Co3NiAg2Al15 [Cm] by MACE-MPA-0 (machine-learned potential) → volume per atom 14.9 Å^3/atom
IrCo2Pt [R-3m] by PET-OMat-S (machine-learned potential) → volume per atom 13.3 Å^3/atom
Na2CdCl4 [Cmmm] by PBEsol → volume per atom 24.8 Å^3/atom
HgSe [Cm] by PBEsol → volume per atom 28.9 Å^3/atom [lab value: HgSe (F-43m): volume = 28.07 Å³/atom (diffraction)]